Calculated properties

Task: estimate the PBEsol+D3 result for CuAu-ordered AlGaN2 (space group P-4m2) (+2% biaxial strain in the (001) plane).
Answer: computed smallest valence-to-conduction band gap at the same k-point 2.821 eV

Task: estimate the HSE06@PBE result for silicon(IV) oxide (space group Imma) (+0.8% biaxial strain in the (100) plane).
Answer: computed smallest valence-to-conduction band gap at the same k-point 7.125 eV
In experiments on unstrained SiO2 (P42/mnm), the optical gap is 8.75 eV (single crystal, 290 K, optical absorption threshold).

Q: What does DFT (PBEsol) give for ordered Sn0.5Ge0.5O2 (space group Pnc2) (+1.5% biaxial strain in the (001) plane)?
A: The computed smallest valence-to-conduction band gap at the same k-point is 1.082 eV.

Task: estimate the rev-vdW-DF2 result for ordered HfS0.5Se1.5 (space group P3m1) (+1% biaxial strain in the (0001) plane).
Answer: computed smallest valence-to-conduction band gap at the same k-point 1.294 eV
In experiments on unstrained HfS0.5Se1.5 (alloy, P-3m1), the band gap is 1.35 eV (300 K, optical absorption edge).

Task: estimate the hybrid DFT (HSE06) result for ordered Zr0.5Ti0.5O2 (space group Cmmm) (+1% biaxial strain in the (001) plane).
Answer: computed smallest valence-to-conduction band gap at the same k-point 3.756 eV
Experimentally, unstrained Zr0.5Ti0.5O2 (alloy, Pbcn) has a band gap of 3.65 eV (diffuse reflectance at room temperature).

Q: What does DFT-LDA give for In2GaAlP4 (space group Cm) (-3% biaxial strain in the (001) plane, other dimensions held)?
A: The computed smallest valence-to-conduction band gap at the same k-point is 1.208 eV.

Q: What does HSE06@PBE give for CdBiO2Cl (space group P21/m)?
A: The computed smallest valence-to-conduction band gap at the same k-point is 4.165 eV.

Q: What does DFT (PBEsol) give for ordered Ge0.5Si0.5O2 (space group Cmmm) (-1.2% uniaxial strain along [001])?
A: The computed smallest valence-to-conduction band gap at the same k-point is 3.245 eV.

Task: estimate the DFT-LDA result for ordered Sb2S1.5Se1.5 (space group Pm) (+1% uniaxial strain along [010], other dimensions held).
Answer: computed smallest valence-to-conduction band gap at the same k-point 0.882 eV
When Sb2S1.5Se1.5 (alloy, Pnma) is measured, the band gap is 1.33 eV (nanostructure, optical absorption).

Q: What does r2SCANh give for tetragonal lead(II) titanate (space group P4mm) (-2% biaxial strain in the (001) plane)?
A: The computed smallest valence-to-conduction band gap at the same k-point is 3.758 eV.

Task: estimate the LDA (VWN) result for Cd2HgF6 (space group P-3m1).
Answer: computed smallest valence-to-conduction band gap at the same k-point 1.685 eV

Q: What does PBE+D3(BJ) give for Ga2TeSe (space group P-6m2) (-2% uniaxial strain along [11-20])?
A: The computed smallest valence-to-conduction band gap at the same k-point is 0.321 eV.
As measured, GaTe0.5Se0.5 (alloy, monoclinic, C2/m) has a band gap of 1.8 eV (nanostructure, photoluminescence).

Q: What does DFT (PBEsol) give for indium gallium zinc oxide (space group R3m)?
A: The computed smallest valence-to-conduction band gap at the same k-point is 1.149 eV.
As measured, InGaZnO4 (R-3m) has a band gap of 3.5 eV (single crystal).

Task: estimate the PBE+D3 result for ordered Cd0.5Zn0.5Te (space group P3m1).
Answer: computed smallest valence-to-conduction band gap at the same k-point 0.779 eV

Task: estimate the PBE+D4 result for α-Si3N4 (space group P31c) (+3% biaxial strain in the (0001) plane).
Answer: computed smallest valence-to-conduction band gap at the same k-point 4.107 eV
As measured, unstrained Si3N4 (P31c) has an optical gap of 5.6 eV (powder, diffuse reflectance edge).

Q: What does DFT (PBE) give for CrTeMo2O12 (space group I4mm) (remark: doubtful: the gap is so narrow that the bands may be crossed or inverted)?
A: The computed smallest valence-to-conduction band gap at the same k-point is 0.115 eV.

Task: estimate the GW (G0W0 from LDA) result for cubic cadmium(II) selenide (space group F-43m).
Answer: computed smallest valence-to-conduction band gap at the same k-point 1.018 eV
Experimentally, it has a band gap of 1.7 eV (sphalerite, 300 K, direct).

Task: estimate the DFT (PBEsol) result for ordered AlP0.5As0.5 (space group R3m) (+0.5% biaxial strain in the (0001) plane).
Answer: computed smallest valence-to-conduction band gap at the same k-point 2.095 eV

Task: estimate the r2SCAN+rVV10 result for ordered BiSbSe1.5Te1.5 (space group Pm) (-1.5% biaxial strain in the (001) plane).
Answer: computed smallest valence-to-conduction band gap at the same k-point 0.379 eV

Q: What does RPBE give for TiGeO4 (space group Cmmm)?
A: The computed smallest valence-to-conduction band gap at the same k-point is 1.206 eV.

Q: What does DFT-LDA give for CdSn5O6 (space group Cm) (+1.5% uniaxial strain along [100], other dimensions held)?
A: The computed smallest valence-to-conduction band gap at the same k-point is 1.229 eV.

Task: estimate the LAK result for antifluorite dimagnesium germanide (space group Fm-3m).
Answer: computed smallest valence-to-conduction band gap at the same k-point 2.045 eV
Measurements on it find a smallest direct gap of 1.6 eV (fluorite, Γ15 to Γ1 transition, from optical spectra).

Q: What does optB88-vdW give for titanium(IV) oxide (space group P-3m1)?
A: The computed smallest valence-to-conduction band gap at the same k-point is 2.567 eV.
Measurements on TiO2 (anatase, I41/amd) find a smallest direct gap of 3.98 eV (experiment quoted from earlier work).

Q: What does HSE06@PBE give for PbCd6HgSe8 (space group Pm) (+1.5% biaxial strain in the (001) plane)?
A: The computed smallest valence-to-conduction band gap at the same k-point is 1.501 eV.